Simulation summary

orthorhombic ordered Sn0.5Si0.5O2 [Pmn21], (100) slab, d_slab = 4.5 Å; GGA-PBE; electron affinity: 6.87 eV
cubic perovskite SrTiO3, Rb incorporated on the Sr sublattice (Rb_Sr), 1 of 8 replaced; MS2 (remark: doubtful: it includes the strain energy of another functional's geometry); substitution energy: 5.00 eV
fluorite CeO2, F incorporated on the O sublattice (F_O), 1 of 16 replaced; GGA-PBEsol; lattice constant a: 5.420 Å; mean distance from the doped site to its 4 nearest neighbours: 2.409 Å; change in volume per atom: 1.247 %
cubic Li1 Pt7 [Fm-3m], Ni incorporated on the Pt sublattice (Ni_Pt) (next to 2 Li and 10 Pt), 1 of 28 replaced; LDA; density of states within about 0.4 eV of the Fermi level: 1.056 states/eV per atom
orthorhombic ordered Ta0.5Nb0.5Sb [Imm2]; LDA; volume: 20.4 Å³ per atom
trigonal Bi2 Sn3 [P-3m1]; GGA-PBE (remark: doubtful); density of states within about 0.2 eV of the Fermi level: 0.448 states/eV per atom
monoclinic Al6 As3 P1 Sb2 [Cm]; GGA-PBEsol; hole mass (harmonic mean over directions): 0.235 m_e; shear modulus (Hill average): 35.95 GPa; Young's modulus (Hill average): 91.44 GPa; highest zone-centre vibration of the computed cell: 418.1 cm⁻¹; energy of mixing from Al2AsSb and Al2AsP in the R3m structure: -0.704 meV/atom
rhombohedral ordered NaO3I0.75Br0.25 [R3]; r²SCAN (remark: doubtful); mean electron effective mass: 2.15 electron masses
tetragonal Cs2 Ni1 O2 [I4/mmm], (110) slab, d_slab = 6.2 Å; GGA-PBEsol; largest spin moment on one atom: 1.193 μB
hexagonal Au1 Ga1 Sc1 [P63mc]; GGA-PBE; density of states within about 0.2 eV of the Fermi level: 0.686 states/eV per atom
rutile VO2 [P42/mnm], neutral V vacancy, 24-atom cell; GGA-PBEsol; mean outward shift of the defect site's first shell of neighbours: 0.117 Å; largest shift of a host atom: 0.298 Å
monoclinic ordered W0.5Mo0.5SSe [Cm]; PBE+D3(BJ); computed band gap: 0.76 eV [measured: W0.5Mo0.5SSe (alloy, P63/mmc): optical gap = 1.74 eV (nanostructure, UV-Vis absorbance)]
Hg1 O4 S1, Au incorporated on the Hg sublattice (Au_Hg) in a sheet, 1 of 4 replaced; HSE06@PBE (remark: doubtful); computed widest gap near the Fermi level: 1.934 eV
tetragonal Ag1 Al2 Co1 [P4/mmm], (110) slab, d_slab = 4.0 Å; GGA-PBEsol (remark: doubtful); net magnetic moment: 0.14 μB per atom
TiMoPt2Ni2 [Cm], (010) surface, 4.1 Å film; GGA-PBEsol; surface energy: 2.65 J/m²
B20 CoGe [P213], neutral Co vacancy (V_Co), supercell of 32 atoms, under cobalt-rich conditions; LDA (remark: doubtful: it includes the strain energy of another functional's geometry); formation energy: 0.94 eV
rhombohedral ordered In0.5Al0.5P0.5As0.5 [R3m], (11-20) slab, d_slab = 6.2 Å; GGA-PBE; electron affinity: 4.73 eV
trigonal ordered W0.5Mo0.5Te2 [P-3m1], neutral antisite W on the Te sublattice (W_Te) (site 2 of 4), 36-atom simulation cell; vdW-DF-cx; computed widest gap near the Fermi level: 0.219 eV; computed gap between filled and empty levels: 0.000 eV
orthorhombic ordered Hf0.2Zr0.4Ti0.4N [Immm]; WC; density of states within about 0.4 eV of the Fermi level: 0.393 states/eV per atom
antifluorite Li2O, Zn incorporated on the Li sublattice (Zn_Li), 1 of 16 replaced; PBE+D3 (remark: doubtful); net spin moment of the cell: 0.000 μB; largest spin moment on one atom: 0.000 μB
rhombohedral Al2 Ga2 Ge1 Pd1 [R3m], neutral antisite Ge on the Pd sublattice (Ge_Pd), 24 atoms per supercell, pure elements as reference; GGA-PBEsol; formation energy: 2.30 eV
Sr3Ta2NbO9 [P-3m1]; r²SCAN; density: 7.256 g/cm³; mean distance to the nearest neighbour: 2.169 Å; lattice constant a: 5.706 Å; lattice constant c: 6.994 Å; mean distance from Ta to its 6 nearest neighbours: 2.006 Å; mean distance from Nb to its 6 nearest neighbours: 2.042 Å
tetragonal Cl4 Hf1 I2 Rb2 [I4/mmm]; SevenNet-0 (machine-learned potential) (remark: doubtful: the cell and its end members may not have kept one structure); energy of mixing from Rb2HfCl6 and Rb2HfI6 in the Fm-3m structure: 1.731 meV/atom
CuPt-ordered GaAlAs2 [R3m], (11-20) surface, 8.1 Å film; HSE; electron affinity: 3.82 eV
rhombohedral C1 Hf2 N4 Ti3 [R3m]; GGA-PBE; density of states within about 0.4 eV of the Fermi level: 0.338 states/eV per atom
monoclinic ordered MgSn0.5Si0.5As2 [C2], neutral Sn vacancy (V_Sn), (110) biaxial strain ε = -3%, 32-atom cell, relative to the pure elements; GGA-PBEsol; formation energy: 3.39 eV
monoclinic Hf1 N6 Nb3 Ti2 [C2/m]; PW91; density of states within about 0.4 eV of the Fermi level: 0.425 states/eV per atom
orthorhombic O4 Sn1 Zn2 [Pbam], (010) slab, d_slab = 4.9 Å; r²SCAN; ionization potential: 6.32 eV [measured: O4 Sn1 Zn2 (Fd-3m): ionisation energy = 7.94 eV]
cubic Ni1 Ti2 [Fm-3m], Pt incorporated on the Ni sublattice (Pt_Ni), 1 of 8 replaced; PET-OMat-S (machine-learned potential); substitution energy: -1.41 eV
triclinic Al6 In1 Zn3 [P1]; GGA-PBEsol; mean distance from In to its 12 nearest neighbours: 2.924 Å
hexagonal Cr1 Ge1 Nb1 [P-62m], (10-10) slab, d_slab = 17.4 Å; GGA-PBEsol (remark: doubtful); mean distance to the nearest neighbour: 2.494 Å; distance between the film's outermost nuclei: 15.82 Å; shortest distance between two atoms: 2.358 Å
Mo2S2SeTe [Cm], sheet, 2 layers; PBE+D3(BJ) (remark: doubtful); ionization potential: 3.84 eV